Calculations on tetragonal LaPd₂Sb₂ (space group P4/nmm, tetragonal) (+0.5% equibiaxial strain in (100)) with r2SCAN meta-GGA yield a density of states within about 0.2 eV of the Fermi level of 0.356 states/eV per atom, an energy relative to the unstrained cell of 0.424 meV/atom and a mean in-plane stress, positive in tension of 0.481 GPa.

With DFT (PBEsol), we obtain for monoclinic In₂Ga₅P₂Sb₅ (space group Cm, monoclinic) a density of 5.405 g/cm³, a mean distance to the nearest neighbour of 2.535 Å, a lattice constant a of 18.47 Å, a lattice constant b of 4.265 Å, a lattice constant c of 10.47 Å and a β of the conventional cell of 111.5 °.

Calculations on orthorhombic Ir₇Pt (space group Cmmm, orthorhombic) (+2.4% equibiaxial strain in (010)) with rSCAN yield a density of states within about 0.2 eV of the Fermi level of 1.072 states/eV per atom.

Calculations on trigonal In₂Al₄N₅P (space group P3m1, trigonal) (-1% equibiaxial strain in (0001)) with PET-MAD-S 1.6 (machine-learned potential) yield a volume of 13.2 Å³/atom.

Calculations on D022 TiAl₃ (space group I4/mmm, tetragonal) with DFT (PBEsol) yield a volume of 15.6 Å³/atom.

Calculations on CuAu-ordered In₀.₅Ga₀.₅P with DFT (PBEsol) yield a lowest optical phonon at the zone centre (negative if imaginary) of 78.98 cm⁻¹.

With SevenNet-l3i5 (machine-learned potential), we obtain for rhombohedral CoIrGe₂Si₂ (space group R3̄m, rhombohedral) a shear modulus (Hill average) of 18.95 GPa, a Young's modulus (Hill average) of 54.47 GPa, an elastic constant C11 of 159.2 GPa, an elastic constant C12 of 126.5 GPa, an elastic constant C13 of 132.8 GPa and an elastic constant C33 of 227.9 GPa.

Calculations on an isolated sheet of PdSe₂ with MACE-MPA-0 (machine-learned potential) yield a mean in-plane Young's modulus of the sheet of 55.79 N/m.

With HSE06@PBE, we obtain for rhombohedral AsI₃ (cell parameters taken from SbI₃) a computed smallest direct gap of 2.808 eV.

With DFT (PBE), we obtain for orthorhombic IrAuGe₂ (space group Pmn2₁, orthorhombic) a density of states within about 0.2 eV of the Fermi level of 0.334 states/eV per atom.

With DFT (PBE), we obtain for tetragonal Ba₃TaHf₂O₉ (space group P4/mmm, tetragonal) (cell parameters taken from Ba₃TaTi₂O₉) (remark: doubtful) a density of states within about 0.4 eV of the Fermi level of 0.136 states/eV per atom.

Calculations on orthorhombic Ta₃CN₂ (space group Pmm2, orthorhombic) with DFT (PBEsol) yield a lattice constant a of 2.913 Å, a lattice constant b of 9.001 Å, a lattice constant c of 5.254 Å, a density of 14.05 g/cm³, a mean distance to the nearest neighbour of 2.087 Å and a shortest distance from N to its first shell of neighbours of 2.035 Å.

With r2SCAN meta-GGA, we obtain for trigonal Pb₂CaI₆ (space group P3m1, trigonal) a computed band gap of 2.78 eV.

With DFT (PBEsol), we obtain for orthorhombic WTi₂VSi₄ (space group Pmm2, orthorhombic) (-1.5% equibiaxial strain in (001)) a density of states within about 0.2 eV of the Fermi level of 0.569 states/eV per atom.

With LDA (VWN), we obtain for monoclinic HfTa₅C₆ (space group C2/m, monoclinic) (+2.25% shear deformation between [010] and [001]) a density of states within about 0.4 eV of the Fermi level of 0.305 states/eV per atom.

Calculations on orthorhombic HfCoP (space group Pnma, orthorhombic) with DFT (PBE) yield a lattice constant a of 6.270 Å, a lattice constant b of 3.669 Å and a lattice constant c of 7.094 Å. Measurements on it find a = 6.295, b = 3.668, c = 7.175 Å (on the paper's own axes).

Calculations on Pb2GeSi (space group R3m) with PET-OMat-S (machine-learned potential) yield a formation energy of 0.35 eV/atom.

With GW (G0W0 from PBE), we obtain for trigonal ordered Ga₀.₅Al₀.₅As (space group P3m1, trigonal) a computed band gap of 1.55 eV.

With DFT (PBEsol), we obtain for rhombohedral KNbO₃ (ε_[112̄0] = -2%, uniaxial) a volume of 12.8 Å³/atom. Measurements on unstrained KNbO3 (P4mm) find a volume of 12.98 Å³/atom (diffraction).

With HSE06@PBE, we obtain for cubic BaSnO₃ (space group Pm3̄m, cubic) (+1% [001] uniaxial strain, lateral dimensions fixed) a computed smallest direct gap of 2.810 eV. Experimentally, unstrained BaSnO3 (cubic perovskite, Pm-3m) has a smallest direct gap of 3.1 eV (single crystal, optical transmission).

Calculations on wurtzite SiGe (space group P63mc) with revPBE (remark: without LO-TO splitting) yield a highest zone-center phonon frequency of 398 cm-1. In the lab, Si0.5Ge0.5 (diamond-type random alloy, Fd-3m) shows a highest zone-centre phonon of 490 cm⁻¹ (film, 300 K, Raman scattering).

Calculations on hexagonal SiO₂ (space group P6₃22, hexagonal) with DFT (PBEsol) yield a computed band gap of 5.84 eV. Experimentally, SiO2 (phase not stated) has a band gap of 8.95 eV.

Calculations on rhombohedral InBN₂ (space group R3m, rhombohedral) with DFT (PBE) (remark: doubtful: the cell is unstable against strain in DFT) yield an elastic constant C11 of -918.1 GPa, an elastic constant C12 of 1245 GPa, an elastic constant C13 of 102.1 GPa, an elastic constant C33 of 504.5 GPa and an elastic constant C44 of 21.15 GPa.

Calculations on orthorhombic PbSnS₂ (space group Imma, orthorhombic) with DFT (PBEsol) yield a volume of 24.7 Å³/atom.

Calculations on trigonal ordered GaTe₀.₅Se₀.₅ (space group P3m1, trigonal) (+1.6% [112̄0] uniaxial strain, lateral dimensions fixed) with PBE+D3(BJ) (remark: doubtful: the gap is so narrow that the bands may be crossed or inverted) yield a computed band gap of 0.13 eV. When GaTe0.5Se0.5 (alloy, monoclinic, C2/m) is measured, the band gap is 1.8 eV (nanostructure, photoluminescence).

With DFT (PBE), we obtain for NiFe (space group Pm-3m) a net magnetic moment of 1.77 μB/atom. Experimentally, Fe0.5Ni0.5 (alloy, Fm-3m) has a saturation moment per atom of 1.65 μB (magnetisation).

With DFT (PBE), we obtain for tetragonal ordered Ga₀.₂Al₀.₈P (space group I4̄m2, tetragonal) (-0.5% equibiaxial strain in (001)) a strain normal to the (001) plane of 0.475 %.

Calculations on Ga4PAs3 (space group Amm2) (+3% biaxial strain in the (001) plane, other dimensions held) with r2SCAN+rVV10 yield a hole mass (harmonic mean over directions) of 0.109 m_e, an energy relative to the unstrained cell of 20.64 meV/atom and a mean in-plane stress, positive in tension of 4.715 GPa.

With DFT (PBEsol), we obtain for wurtzite InP (space group P63mc) (+3.6% uniaxial strain along [0001]) a mean transverse strain of -0.742 %.

With r2SCAN+D3(BJ), we obtain for NbW2MoSe8 (space group Pmm2) (-0.75% biaxial strain in the (010) plane) a volume of 20.6 Å³/atom.

Calculations on tetragonal InGa₂N₃ (space group I4̄m2, tetragonal) (ε_[001] = -2%, uniaxial) with DFT-LDA yield a computed band gap of 0.76 eV.

With DFT (PBE), we obtain for tetragonal PbTiO₃ (space group P4/mbm, tetragonal) a volume of 12.5 Å³/atom. Measurements on PbTiO3 (P4mm) find a volume of 12.63 Å³/atom (diffraction).